TaNbC2 (#166), neutral C monovacancy, relative to the pure elements, supercell of 28 atoms
functional: PET-OMAD-S (machine-learned potential)
formation enthalpy: 0.13 eV

Sb3GaSe4Te2 (#8), freestanding sheet, 1 ML
functional: r2SCAN+D3(BJ)
remark: doubtful
ionisation energy: 4.97 eV

zinc-blende InP (F-43m)
functional: PBEsol
calculated VBM–CBM gap: 0.59 eV
measured: band gap 1.34 eV (zinc blende, 300 K)

HfSSe, neutral Se vacancy in a sheet, 36-atom cell
functional: HSE06
calculated largest gap near EF: 1.625 eV
largest local magnetic moment (spin contribution): 0.000 Bohr magnetons

(010)-oriented MgZn2O3 surface (#36), film 17.0 angstroms in thickness
functional: rigid-ion Morse (force field)
surface energy: 1.24 J m-2

(010)-oriented CuIn2 surface (#12), film 6.9 angstroms in thickness
functional: PBEsol
surface energy: 0.61 J m-2

chalcopyrite ZnGeAs2 (I-42d)
functional: r2SCAN
arithmetic mean of the Voigt and Reuss shear moduli: 43.94 GPa
Hill-averaged Young's modulus: 109.0 GPa
single-crystal elastic constant C11: 110.3 GPa
single-crystal elastic constant C12: 49.18 GPa
single-crystal elastic constant C13: 50.12 GPa
single-crystal elastic constant C33: 109.5 GPa

(110)-oriented 3C-gallium(III) phosphide surface, film 15.6 angstroms in thickness
functional: r2SCAN+rVV10
electron affinity (EA): 4.22 eV
measured: electron affinity 3.74 eV ((110) face, photoemission ionisation energy less the band gap)